Simulation summary

the Ga₂AlAs₃(1 0 0) surface (space group Imm2) (d_slab = 10.0 Å) was studied in r²SCAN+D3(BJ)-ATM, where its EA equals 4.23 eV.

Within GGA-PBEsol, the Ga₅P₂As₃(112̄0) surface (space group R3m) (d_slab = 5.9 Å) is found to have an EA of 4.95 eV.

Within HSEsol, a sheet of WSeS (remark: doubtful) is found to have an EA of 3.37 eV.

As measured, ZrO2 (phase not stated) has an electron affinity of 2.07 eV. the anatase-type ZrO₂(1 1 0) surface (d_slab = 8.5 Å) was studied in HSE06@PBE, where its EA equals 1.95 eV.

Within GGA-PBEsol, the lonsdaleite Ge(112̄0) surface (H-terminated 8.0 Å slab) is found to have an EA of 3.31 eV.

the MgCd₂S₃(1 0 0) surface (space group Pmn2₁) (d_slab = 8.2 Å) was studied in WC, where its EA equals 3.89 eV.

Within PBE+D3(BJ), a sheet of BiAsSeTe2 (space group R3m) (1 layer) is found to have an EA of 4.38 eV.

A (010) film of HfO2 (about 8 Å thick) was studied in GGA-PBEsol, where its EA equals 1.76 eV.

Within GGA-PBEsol, the Tl₂TiF₆(112̄0) surface (space group P3̄m1) (d_slab = 8.8 Å) is found to have an EA of 3.99 eV.

Within GGA-PBE, a sheet of PtTe₂ is found to have an EA of 4.04 eV.

Within r²SCAN+D4, the (010) surface of BiSb3Se2Te4 (space group Cm) (6.3 Å film) is found to have an EA of 4.57 eV.

The (001) surface of Na3SbS4 (space group I-43m) (7.1 Å film) was studied in HSE06@PBE, where its EA equals 3.85 eV.

In experiments on TiO2 (rutile, P42/mnm), the electron affinity is 4 eV. Within GGA-PBEsol, the TiO₂(0 0 1) surface (space group Pnma) (d_slab = 4.5 Å) is found to have an EA of 4.19 eV.

Experimentally, the (110) surface of ZnS (F-43m) has an electron affinity of 3.8 eV ((110) face, photoemission ionisation energy minus band gap). Within DFT-LDA, the (110) surface of zinc-blende ZnS (space group F-43m) (7.6 Å film) is found to have an EA of 3.68 eV.

the InAlN₂(112̄0) surface (space group P3m1) (d_slab = 8.3 Å) was studied in HSE06@PBE, where its EA equals 4.03 eV.

A sheet of As₂Se₃ (space group P2₁/c) (1L) was studied in PBEsol+D3, where its EA equals 3.90 eV.